Simulation summary

F6 In1 Ta1 (Fm-3m, no. 225)
functional: r²SCAN
cell volume per atom: 25.7 Å^3/atom

C3 Mo1 Nb1 Ta1 (P-3m1, no. 164)
functional: LDA
cell volume per atom: 10.5 Å^3/atom

Hf2 S2 Se4 Zr1 (C2/m, no. 12), (001) biaxial strain, ε = -2%
functional: rVV10
cell volume per atom: 24.3 Å^3/atom

Nb6 Pt1 Ti1 (Pm-3, no. 200)
functional: LAK
cell volume per atom: 18.3 Å^3/atom

2H-tungsten disulphide, (0001) biaxial strain, ε = -0.75%
functional: r2SCAN+rVV10
cell volume per atom: 17.8 Å^3/atom
observed: unstrained WS2 (P63/mmc): volume 17.68 Å³/atom (diffraction)

As4 Ga3 In4 P3 (R3m, no. 160), +1.5% axial strain in the [0001] direction
functional: HSE06
cell volume per atom: 25.1 Å^3/atom

tellurium trioxide (R-3c, no. 167)
functional: PBEsol+D3(BJ)
cell volume per atom: 11.4 Å^3/atom
observed: volume 11.27 Å³/atom (diffraction)

magnesium boron nitride (P4/mmm, no. 123), -1.2% axial strain in the [110] direction
functional: PET-OMat-S (machine-learned potential)
cell volume per atom: 10.9 Å^3/atom
observed: unstrained Mg3BN3 (P63/mmc): volume 12.46 Å³/atom (diffraction)

WSi (P4/nmm), -1% uniaxial strain along [100]
functional: OFR2
cell volume per atom: 13.9 Å^3/atom

Mg2 Pt1 (C2/c, no. 15)
functional: HSE06
cell volume per atom: 16.8 Å^3/atom

Ga3 La1 Pd2 (P6/mmm, no. 191)
functional: OFR2
cell volume per atom: 17.9 Å^3/atom
observed: volume 18.29 Å³/atom (diffraction)

Cd3HgS4 (P-43m)
functional: HSE06
cell volume per atom: 25.7 Å^3/atom

Al2 Ge1 O1 (I-42d, no. 122)
functional: r2SCAN+rVV10
cell volume per atom: 15.6 Å^3/atom

Au3 Si1 Sr2 (R-3m, no. 166)
functional: GGA-PBEsol
cell volume per atom: 21.3 Å^3/atom

La3 O1 Sn1 (Pm-3m, no. 221), (001) biaxial strain, ε = +0.8%
functional: HSE06
cell volume per atom: 26.0 Å^3/atom

Au1 Ba1 In2 Si1 (I4mm, no. 107)
functional: MS2
cell volume per atom: 24.7 Å^3/atom

Al1 As2 Ga5 P4 (P3m1, no. 156)
functional: PET-OMat-S (machine-learned potential)
cell volume per atom: 22.2 Å^3/atom

Ga1 Hf1 Mg1 Zn1 (Pmmm, no. 47)
functional: GGA-PBEsol
cell volume per atom: 17.1 Å^3/atom

ordered Cd0.75Hg0.25TlCl (I-42m, no. 121), (001) biaxial strain, ε = +1.2%
functional: r²SCAN
cell volume per atom: 30.1 Å^3/atom

CaIn2PbBr6 (R3), -1.5% uniaxial strain along [0001]
functional: r2SCAN+SOC
cell volume per atom: 36.7 Å^3/atom

Au1 In3 Pd2 (P4/mmm, no. 123)
functional: r2SCAN+SOC
cell volume per atom: 18.2 Å^3/atom

Ga3P2Sb (Cm)
functional: r²SCAN
cell volume per atom: 22.9 Å^3/atom

C1 Mo1 N1 Ti1 (R3m, no. 160), at 7.5 GPa
functional: PET-OMat-S (machine-learned potential)
cell volume per atom: 9.8 Å^3/atom

ordered LiGaSe1.5Te0.5 (C2, no. 5), (010) biaxial strain, ε = +1%
functional: r²SCAN
cell volume per atom: 25.1 Å^3/atom

zinc-blende beryllium selenide, at 10 GPa
functional: AFQMC
cell volume per atom: 15.3 Å^3/atom

Sb2 Se2 Te1 (R-3m, no. 166)
functional: HSE06+D3
cell volume per atom: 28.7 Å^3/atom
observed: Sb2 Se2 Te1 (R3m): volume 28.79 Å³/atom (diffraction)

ordered Sn0.125Ge0.75Si0.125 (P3m1, no. 156)
functional: PET-OMat-S (machine-learned potential)
cell volume per atom: 24.9 Å^3/atom

ordered Cd0.5Hg0.5S (C2, no. 5)
functional: PET-OMat-S+D3(BJ) (machine-learned potential)
cell volume per atom: 22.3 Å^3/atom

ordered KSe0.75S0.25 (P3m1, no. 156)
functional: HSE06
cell volume per atom: 33.8 Å^3/atom

Ba1 In1 Mg1 Sr1 (F-43m, no. 216)
functional: GGA-PBEsol
cell volume per atom: 35.2 Å^3/atom

LiTaIrAl (F-43m)
functional: PET-MAD-S 1.6 (machine-learned potential)
cell volume per atom: 14.4 Å^3/atom

In1 Ir3 V2 (P4/mmm, no. 123)
functional: PET-OMat-S (machine-learned potential)
cell volume per atom: 15.0 Å^3/atom